CePtSi (space group I4₁md, no. 109) by DFT-HSE06 => volume 20.2 Å³/atom
Al₂CrMn (space group P4/mmm, no. 123) by DFT (LDA) => volume 12.5 Å³/atom
C₂Ga₂NbZr₃ (space group P6̄m2, no. 187) by DFT-PBEsol => volume 15.9 Å³/atom
B2 MgY (space group Pm3̄m, no. 221) by DFT-PBEsol => volume 26.5 Å³/atom; vs experiment: volume 27.37 Å³/atom (diffraction)
As4PbS8 (space group F-43m), at 4.5 GPa by LAK => volume 23.1 Å³/atom
Al₈Hf (space group I4/mmm, no. 139) by DFT-r2SCAN => volume 16.6 Å³/atom
InS (space group P63/mmc), at 4 GPa by DFT (LDA) => volume 23.1 Å³/atom; vs experiment: InS (Pnnm) at ambient pressure: volume 23.29 Å³/atom (diffraction)
O₆Pd₂SeTe (space group Cm, no. 8) by rVV10 => volume 15.1 Å³/atom
ordered Cd₀.₆₂₅Hg₀.₃₇₅S (space group P3m1, no. 156), P3m1 order with 38% unlike pairs by DFT-PBEsol => volume 25.0 Å³/atom
niobium trisulfide-I, -0.8% biaxial strain in the (001) plane by r2SCAN+D3(BJ) => volume 18.8 Å³/atom
CoFe₂Ni₃Pt₂ (space group Pmmm, no. 47), -0.75% uniaxial strain along [100] by DFT-PBEsol => volume 11.9 Å³/atom
Ru7Pt (space group Fmm2), -1% uniaxial strain along [010] by GFN1-xTB (tight binding) => volume 14.4 Å³/atom